Computed values

When a sheet of SnPt2S2Te3Se (+1.2% uniaxial strain along a shortest lattice vector) is calculated with PBE0@PBE, the computed E_gap is 2.37 eV.
When cubic PdAu [Pm-3m] is calculated with AM05, the DOS within ~0.2 eV of EF is 0.645 states/eV per atom, the mean Fermi velocity ⟨vF⟩ is 4.704 10⁵ m/s, the isotropic shear modulus μ (Hill approximation) is 39.29 GPa, the E_Hill is 110.0 GPa, the elastic constant C11 is 191.4 GPa and the elastic constant C12 is 178.9 GPa.
We ran DFT-r2SCAN on hexagonal PaN [P6_3mc] and found that its incompressibility is 136 GPa.
When orthorhombic GeZr3O8 [Pmmm] is calculated with MACE-MPA-0 (machine-learned potential), the lowest zone-centre optic mode frequency (negative when imaginary) is -278.8 cm⁻¹.
When rhombohedral Ga5AlAs6 [R3] is calculated with DFT-PBEsol, the hole effective mass mh* harmonically averaged over directions is 0.111 m_0.
When rhombohedral InGaPSb [R3m] (biaxial ε∥ = -1.5%, (0001) plane) is calculated with DFT-PBEsol, the lowest zone-centre optic mode frequency (negative when imaginary) is 28.08 cm⁻¹.
We ran MACE-MPA-0 (machine-learned potential) on trigonal CdHgZnS3 [P3m1] and found that its isotropic shear modulus μ (Hill approximation) is 18.17 GPa, its E_Hill is 48.99 GPa, its elastic constant C11 is 82.35 GPa, its elastic constant C12 is 40.13 GPa, its elastic constant C13 is 35.25 GPa and its elastic constant C33 is 99.38 GPa.
When theta-Ni2Si [P63/mmc] is calculated with DFT (LDA), the volume is 10.4 Å3/atom. As measured, it has a volume of 10.51 Å³/atom (diffraction).
We ran GW (G₀W₀@PBE) on rock-salt MgTe and found that its computed E_gap is 1.22 eV. Measurements on MgTe (phase not stated) find a band gap of 3.5 eV (approximate).
We ran DFT-r2SCAN on orthorhombic Lu3CrO6 [Cmc2_1] and found that its total magnetic moment per atom is 0.30 Bohr magnetons per atom.
We ran DFT-r2SCAN on tetragonal BaCaSn2O6 [I-42m] (remark: doubtful) and found that its hole effective mass mh* harmonically averaged over directions is 1.593 m_0.
We ran PET-OMAD-S+D3(BJ) (machine-learned potential) on trigonal ordered Cd0.5Zn0.5O [P3m1] (biaxial ε∥ = -0.75%, (0001) plane) and found that its strain energy is 0.750 meV atom⁻¹ and its half-trace of the in-plane stress tensor (compression negative) is -1.183 GPa.
We ran GLLB-SC on wurtzite LiI ((0001)-plane biaxial strain: -2.25%, cell clamped out of plane) and found that its me* is 0.35 m_0.
We ran DFT (LDA) on Nb2S2TeSe [R3m] (-0.75% biaxial strain in the (0001) plane) and found that its computed E_gap is 0.00 eV.
When ZrRu3Si2Ge2 [Pm] is calculated with TPSS, the DOS within ~0.2 eV of EF is 0.458 states/eV per atom.
When K2SnBr6 [P21/c] (-1.5% biaxial strain in the (001) plane) is calculated with DFT-r2SCAN, the me* is 0.63 m_0.
We ran PBE+D3(BJ) on monoclinic WSnS4 [P2/m] and found that its theoretical density is 5.815 g/cm^3, its avg. NN distance rNN is 2.437 Å, its cell length a is 5.486 Å, its b is 3.433 Å, its length of lattice vector c is 6.539 Å and its lattice parameter β (conventional cell) is 92.66 deg.
When rhombohedral ordered Sn0.5Ge0.25Si0.25 [R3m] is calculated with revTPSS (remark: doubtful: the gap is so narrow that the bands may be crossed or inverted), the computed smallest direct gap is 0.019 eV.
When monoclinic LuInTa2O8 [P2] (biaxial ε∥ = +1.5%, (001) plane) is calculated with DFT-r2SCAN (remark: doubtful), the hole effective mass mh* harmonically averaged over directions is 1.661 m_0.
When hexagonal InGaSSe [P-6m2] (biaxial ε∥ = -0.75%, (0001) plane) is calculated with r2SCAN+D4, the computed smallest direct gap is 1.324 eV.
When CdZnS2 [P-4m2] (on the lattice of CdZnSe2) is calculated with PBE+D4+SOC, the me* is 0.12 m_0.
We ran PW91 on LiNa2CuSe2 [P-6m2] (-1% biaxial strain in the (0001) plane) and found that its computed smallest direct gap is 0.492 eV.
When trigonal ScB5N6 [P3m1] is calculated with GW (G₀W₀@PBE), the computed smallest direct gap is 2.947 eV.
We ran PBE+D3(BJ) on TaMoS3Se [P3m1] (+2% biaxial strain in the (0001) plane) and found that its DOS within ~0.2 eV of EF is 0.424 states/eV per atom, its strain energy is 10.94 meV atom⁻¹ and its half-trace of the in-plane stress tensor (compression negative) is 4.752 GPa.
We ran DFT-r2SCAN on Pb3HfTi2O9 [Cm] and found that its E_form is -2.61 eV per atom.
We ran HSE06@PBE on a sheet of Bi2S3 (+1.2% biaxial strain in its plane) and found that its computed smallest direct gap is 1.997 eV.
We ran DFT-r2SCAN on Ti3IrSi4 [Pm] (+0.5% biaxial strain in the (001) plane) and found that its volume is 14.4 Å3/atom.
When cubic VAg3 [Pm-3m] (ε_[111] = +1%, uniaxial) is calculated with DFT-PBEsol, the total magnetic moment per atom is 0.88 Bohr magnetons per atom.
We ran DFT-PBE on orthorhombic MgFeF4 [Cmmm] and found that its maximum local spin moment is 3.682 μ_B.
When La7Pd3 [P63mc] is calculated with DFT-PBE, the theoretical density is 6.930 g/cm^3, the avg. NN distance rNN is 2.995 Å, the cell length a is 10.40 Å, the length of lattice vector c is 6.603 Å and the avg. NN distance at the Pd site (6 neighbors) is 3.037 Å.
When rock-salt NbC ((001)-plane biaxial strain: +2.4%, cell clamped out of plane) is calculated with DFT-PBEsol (remark: without LO-TO splitting), the maximum zone-center phonon frequency (no LO-TO splitting) is 541 cm⁻¹. Experiment gives unstrained NbC (Fm-3m) a zone-centre TO phonon of 17 THz (zone-centre optical mode, TO and LO not distinguished).
When rock-salt AgCl [Fm-3m] (relaxed from P21/m) is calculated with DFT-PBE, the computed E_gap is 0.90 eV. In the lab, it shows a band gap of 3.25 eV (0 K, indirect).